First-principles data

When ordered Ga0.5Al0.5P (space group P-4m2, tetragonal) (ε_biax = -1.6% in the (110) plane) is calculated with PET-OMat-S (machine-learned potential), the strain-induced change in total energy is 4.476 meV atom⁻¹ and the mean biaxial stress (tension positive) is -2.162 GPa. We ran HSE06 on Ba2CaNbO6 (space group C2/m, monoclinic) (-3% uniaxial deformation along [100]) and found that its near-Fermi-level density of states (DOS, window half-width ≈ 0.2 eV) is 0.641 states/eV per atom, its strain-induced change in total energy is 4.561 meV atom⁻¹ and its applied uniaxial stress (σ > 0 for tension) is -3.950 GPa. When Cd2Hg2S5Zn (space group I-4m2, tetragonal) is calculated with r2SCAN+rVV10, the calculated band-gap energy is 0.87 eV. We ran r²SCAN on Cl2FLu (space group C2/c, monoclinic) (4 GPa) and found that its low-frequency dielectric constant is 9.5. We ran PET-OMAD-S (machine-learned potential) on PSc4Se3 (space group Pm-3m, cubic) (ε_biax = +2% in the (111) plane) and found that its atomic volume is 19.6 Å^3/atom. When HfZr2TiO8 (space group I-42m) (+2% biaxial strain in the (001) plane) is calculated with HSE06, the calculated minimum direct band gap is 5.195 eV, the strain-induced change in total energy is 14.13 meV atom⁻¹ and the mean biaxial stress (tension positive) is 10.07 GPa. As measured, GeTe (R3m) has a thermal conductivity of 3.37 W/(m K) (rhombohedral, polycrystal, 7.8e+20 carriers per cm³, 298 K, lattice part). We ran r²SCAN on rhombohedral germanium telluride and found that its frequency of the lowest Γ-point optical mode (negative values denote imaginary frequencies) is 106.3 cm-1 and its κ_L along the c axis at 300 K is 1.857 W/mK. We ran BEEF-vdW on SrCa3Ag (space group Pm-3m) and found that its frequency of the lowest Γ-point optical mode (negative values denote imaginary frequencies) is 29.76 cm-1. We ran HSE06+D3 on BClSe (space group Amm2, orthorhombic) ([010] axis strained by +2%, remaining dimensions unchanged) and found that its frequency of the lowest Γ-point optical mode (negative values denote imaginary frequencies) is 52.28 cm-1. When KO4Rb2Tc (space group I-4, tetragonal) (10 GPa) is calculated with LDA, the atomic volume is 15.4 Å^3/atom. We ran r²SCAN on VNi2Si2 (space group I4/mmm) and found that its atomic volume is 12.3 Å^3/atom. In experiments on V2O3 (monoclinic, antiferromagnetic insulator, C2/c), the band gap is 0.75 eV (single crystal, optical conductivity). We ran HSE06 on corundum-type V2O3 (space group R-3c) (remark: doubtful) and found that its calculated band-gap energy is 1.10 eV. When BiBr5IInNa2 (space group P1, triclinic) is calculated with optB88-vdW, the calculated minimum direct band gap is 1.994 eV. When ScZrRhCu (space group F-43m) (at 3 GPa) is calculated with r2SCAN+D3(BJ)-ATM, the near-Fermi-level density of states (DOS, window half-width ≈ 0.2 eV) is 0.674 states/eV per atom and the avg. Fermi velocity v_F is 4.309 10⁵ m/s. When ordered Mg0.8Zn0.2O (space group I4/m, tetragonal) is calculated with LDA (remark: doubtful: it includes the strain energy of another functional's geometry), the formation energy from the elements is -2.83 eV atom⁻¹. We ran rigid-ion Morse (force field) on ordered Sn0.5Si0.5O2 (space group Cmmm, orthorhombic) (10 GPa) and found that its atomic volume is 9.7 Å^3/atom.